- tantalum diarsenide (No. 12), (100) facet, t_film = 12.2 Å: PET-OMat-S (machine-learned potential) surface energy 1.23 J/m2
- SnBiSbTe4 (No. 160), ultrathin sheet, 1L: rVV10 (remark: doubtful) electron affinity 4.54 eV
- carbon (No. 166), ultrathin sheet, 2L: rev-vdW-DF2 cleavage energy 0.39 J/m2
- RuCuAl (No. 216), (110) facet, t_film = 7.9 Å: r²SCAN mean distance to the nearest neighbour 2.432 Å, distance between the film's outermost nuclei 6.601 Å, shortest distance between two atoms 2.375 Å
- hafnium silicate (No. 65), (010) facet, t_film = 6.6 Å: GGA-PBE electron affinity 5.21 eV
- ZrGa2-type TiAl2, (100) facet, t_film = 5.9 Å: GGA-PBE mean distance to the nearest neighbour 2.761 Å, distance between the film's outermost nuclei 4.116 Å, shortest distance between two atoms 2.735 Å
- Co2Pd (No. 71): GGA-PBEsol net magnetic moment 1.26 μB/atom
- InAlP2 (No. 160), neutral point defect V_Al (site 3 of 4), 48-site supercell: r2SCAN+D3(BJ)-ATM (remark: doubtful: the moment doesn't fit the electron count, so bands are partly filled on this k-mesh) net spin moment of the cell 2.749 μB, largest spin moment on one atom 0.332 μB
- GeBi3SbTe7 (No. 156), neutral point defect Sb_Bi (site 3 of 3), 36-site supercell: PBE0 calculated widest gap near the Fermi level 1.150 eV, calculated gap between filled and empty levels 1.150 eV
- 4H-SnS2 (P63mc), sheet, 5 layers: PBE+D3(BJ) mean distance to the nearest neighbour 2.582 Å, height between the outermost atoms 26.33 Å, mean spacing of the layers 5.841 Å
- Pb2SeTe (R-3m), (11-20) surface, 9.0 Å film: GGA-PBE electron affinity 3.76 eV
- Cd2Zn3S4Se (R3m), (11-20) surface, 8.0 Å film: GGA-PBE electron affinity 4.08 eV
- In2AlSb3 (No. 156), point defect Cd_Al, site fraction 1/4: LDA (remark: doubtful) net spin moment of the cell 0.000 μB, largest spin moment on one atom 0.000 μB
- TiS2 (P-3m1): optB88-vdW volume 19.5 Å³/atom; vs lab value: volume 19.14 Å³/atom (diffraction)
- fcc iridium (No. 225), (001) facet, t_film = 5.8 Å: GGA-PBEsol work function 5.46 eV; vs lab value: work function 5.67 eV (fcc, single crystal, (001) face)
- InGaAsP (No. 26), (010) facet, t_film = 21.5 Å: AM05 electron affinity 4.06 eV